Calculated properties

- TiNbC2 in P4/mmm: LDA+SOC density of states within about 0.2 eV of the Fermi energy 0.330 states/eV per atom, average Fermi velocity 6.247 10⁵ m/s
- Kr in Fm-3m, #225: HSE06+BSE binding energy of the first direct exciton 2.082 eV, energy of the first bright exciton 6.560 eV, RI at 589 nm (incl. excitons) 1.468; vs experimental value: Kr (solid, Fm-3m): exciton binding energy 1.5 eV (Frenkel exciton, gap minus lowest exciton energy), refractive index 1.346 (at 546.1 nm, solid at the triple point)
- SmFe2C2 in I4/mmm, #139, -1.5% isotropic strain within the (100) plane: DFT (PBEsol) total magnetic moment per atom 1.05 μ_B/atom
- MoNi4 in R-3m, #166, lattice fixed to that of MoPd4: EAM (force field) C44 12.12 GPa, Voigt-Reuss-Hill Poisson ratio ν_VRH 0.392, aggregate compressional wave velocity V_P 3.502 km s⁻¹, transverse acoustic velocity v_T in polycrystalline form 1.479 km s⁻¹, Debye temperature (elastic) 200.6 K
- CaCoNiGe2 in I-4m2, #119: DFT (PBEsol) C13 78.92 GPa, C33 157.9 GPa, C44 62.15 GPa, maximum spin magnetic moment on a single atom 0.552 μ_B, spin-orbit-induced magnetic anisotropy energy (positive for an easy axis) 0.001 meV atom⁻¹, magnetocrystalline anisotropy energy density (positive for an easy axis) 0.008 MJ/m³
- V2Mn3Al in P4/mmm: r2SCAN+SOC (remark: doubtful) total magnetic moment per atom 0.73 μ_B/atom
- ordered GaTe0.5Se0.5 in Ima2, #46, +3% isotropic strain within the (001) plane: DFT (LDA) computed band gap 0.00 eV; vs experimental value: GaTe0.5Se0.5 (alloy, monoclinic, C2/m): band gap 1.8 eV (nanostructure, photoluminescence)
- Sc2FeAl4Si2 in I4/mmm, #139: DFT (r2SCAN) mean atomic volume 16.5 Å3/atom
- BaSrH2Br4 in P1, #1, P1 atomic arrangement with 67% mixed pairs: DFT (LDA) (remark: doubtful) electron band mass 0.78 mₑ
- Ag3In4Sn in P4mm, on the lattice of Ni3In4Sn: DFT (PBEsol) (remark: doubtful) density of states within about 0.2 eV of the Fermi energy 0.318 states/eV per atom
- Pb2BiSbTe5 in P1, #1: DFT (r2SCAN) mean atomic volume 36.7 Å3/atom
- Cr2Se2ClI in Pmm2: TM maximum spin magnetic moment on a single atom 3.018 μ_B